Na2ZnGeS4 (space group I-4, #82); r2SCAN (remark: without LO-TO splitting); ω_max(Γ): 393 cm⁻¹
KInO2 (space group R-3m, #166); r2SCAN (remark: without LO-TO splitting); ω_max(Γ): 488 cm⁻¹
Ba2AcN2I (space group Pc, #7); r2SCAN (remark: without LO-TO splitting); ω_max(Γ): 430 cm⁻¹
Mg2Os(CN)6 (space group P-31m); r2SCAN+rVV10 (remark: without LO-TO splitting); ω_max(Γ): 2191 cm⁻¹
LiZnInS2 (space group R3m, #160); r2SCAN (remark: without LO-TO splitting); ω_max(Γ): 307 cm⁻¹
Li2TaSbO6 (space group P2/c); r2SCAN (remark: without LO-TO splitting); ω_max(Γ): 830 cm⁻¹
Ca(ClO2)2 (space group C2/m, #12); r2SCAN+rVV10 (remark: without LO-TO splitting); ω_max(Γ): 826 cm⁻¹
alpha-cristobalite SiO2; r2SCAN+rVV10 (remark: without LO-TO splitting); ω_max(Γ): 1181 cm⁻¹; vs experimental value: highest zone-centre phonon = 1196 cm⁻¹ (powder, infrared spectroscopy)
PbLuCuSe3 (space group Cmcm, #63); r2SCAN (remark: without LO-TO splitting); ω_max(Γ): 185 cm⁻¹
MgScAlO4 (space group R3m, #160); r2SCAN (remark: without LO-TO splitting); ω_max(Γ): 732 cm⁻¹; vs experimental value: MgScAlO4 (alloy, R-3m): highest zone-centre phonon = 840 cm⁻¹ (polarised Raman scattering)
Cs2Hg3Sn2S8 (space group P-1, #2); r2SCAN+rVV10 (remark: without LO-TO splitting); ω_max(Γ): 356 cm⁻¹
ZrCl4 (space group C2/m, #12); r2SCAN+D4 (remark: without LO-TO splitting); ω_max(Γ): 385 cm⁻¹